When the (100) surface of TlIn5S6 [P21/m] is calculated with r2SCAN, the surface energy σ is 0.4 J m⁻².
When HfO₃Pb [R-3, rhombohedral] is calculated with HSE06+D3, the calculated Eg (direct) is 4.72 eV, the volumetric mass density is 8.92 g/cc and the ΔE vs. competing phases is 78 meV/atom. As measured, HfO3Pb (perovskite, Pbam) has a band gap of 3.4 eV (optical measurement).
When Ge₂Na₄Te₅ [P-1, triclinic] is calculated with r2SCAN, the volumetric mass density is 4.23 g/cc, the ΔE vs. competing phases is -20 meV/atom and the atomization energy per atom is 2.85 eV per atom.
When CuO₃Ta [C2/m, monoclinic] is calculated with HSE06, the high-frequency dielectric constant ε∞ is 4.14, the wavenumber of the lowest optical phonon at the Γ point is 47 cm^-1 and the maximum zone-center phonon frequency with LO-TO splitting is 974 cm^-1.